Computed values

With DFT (PBEsol), we obtain for WAlO4 (space group #65) (uniaxial strain ε = -0.75% along [010]) a cell volume per atom of 9.9 Å^3/atom. In experiments on unstrained WAlO4 (C2/m), the volume is 9.78 Å³/atom (diffraction).